Simulation summary

Compound & Space group & Case & Method & Volume [A^3/atom] & expt. \\
\hline
HfS2 & C2/m & - & optB88-vdW & 22 & - \\
calcium sulfide (CaS) & P6$_3$/mmc & uniaxially strained by +0.5% along [11$\bar{2}$0] & PBEsol & 23 & unstrained CaS (Fm-3m): volume 23.03 Å³/atom (diffraction) \\